First-principles data

Formula & Symmetry & experiment & Functional & Remark & Result \\
\hline
indium monoantimonide & - & volume = 33.98 Å³/atom (diffraction) & PET-MAD-S 1.6 (machine-learned potential) & - & volume 35.0 A^3/atom \\
ordered AlW$_{0.5}$Mo$_{0.5}$ & No. 99 & - & r2SCAN meta-GGA & - & product of resistivity and electron mean free path in the ab plane 11.38 10⁻¹⁶ Ω m²; c-axis resistivity scaling figure of merit (ρ$_{0λ}$) 26.78 10⁻¹⁶ Ω m² \\
Ni2Te & Cmcm & - & DFT-LDA & - & density of states within about 0.2 eV of the Fermi energy 1.118 states/eV per atom \\
BaSrTiTe4 & P21/m & - & PBE0+SOC & - & largest normal-mode wavenumber at the simulation cell's Brillouin-zone center 321.6 cm^-1 \\
DyZr$_{2}$N$_{3}$ & No. 164 & - & r2SCAN meta-GGA & - & formation enthalpy -1.93 eV atom⁻¹ \\
Mn$_{3}$FeAl$_{4}$ & No. 123 & - & SevenNet-0 (machine-learned potential) & - & lowest zone-center optical phonon frequency (negative if imaginary) 105.5 cm^-1 \\
Ca2AgZn & P4/mmm & - & DFT (PBEsol) & - & elastic modulus C$_{33}$ 56.86 GPa; elastic modulus C$_{44}$ 26.44 GPa; Drude plasma energy ħω_p averaged over directions 5.907 eV; unscreened plasma energy in the basal plane 5.979 eV; c-axis Drude plasma frequency 5.761 eV; ρ$_{0λ}$ averaged over transport directions 9.970 10⁻¹⁶ Ω m² \\
Ti4ZrV3C4 & R3m & - & r²SCAN+SOC & - & formation enthalpy -0.63 eV atom⁻¹ \\
MgZrPd$_{2}$ & No. 139 & - & r²SCAN+SOC & - & density of states within about 0.4 eV of the Fermi energy 0.614 states/eV per atom \\
trihafnium tetranitride & No. 227 & Hf3N4 (I-43d): volume = 10.75 Å³/atom (diffraction) & SevenNet-0 (machine-learned potential) & - & volume 13.3 A^3/atom \\
Zr5Ga & P4/mmm & - & MACE-MPA-0 (machine-learned potential) & - & volume 21.9 A^3/atom \\
BaBe2PAs & I4mm & - & rSCAN & doubtful: it includes the strain energy of another functional's geometry & formation enthalpy -0.81 eV atom⁻¹ \\
LuSbS$_{4}$ & No. 15 & - & DFT (PBEsol) & doubtful: it relaxed to a cell whose proportions differ from the given one's by over 8% & density of states within about 0.4 eV of the Fermi energy 0.254 states/eV per atom; arithmetic mean of the Voigt and Reuss shear moduli 20.18 GPa; E$_{Hill}$ 55.63 GPa; Poisson's ratio from the Hill-averaged bulk and shear moduli 0.378; longitudinal acoustic velocity (polycrystalline average) 4.354 km/s; polycrystalline transverse sound velocity 1.927 km/s \\
Mg3InGaO6 & R3m & - & r2SCAN meta-GGA & - & cell parameter a 3.319 Å; c-axis lattice parameter 40.59 Å; density 4.545 g/cc; nearest-neighbor distance averaged over all atoms 1.969 Å \\
Ta$_{2}$FeZn$_{3}$ & No. 166 & - & r2SCAN meta-GGA & not the ground state & calculated electronic band gap 0.00 eV \\
AgCuSi & No. 216 & - & r2SCAN meta-GGA & - & formation enthalpy 0.24 eV atom⁻¹ \\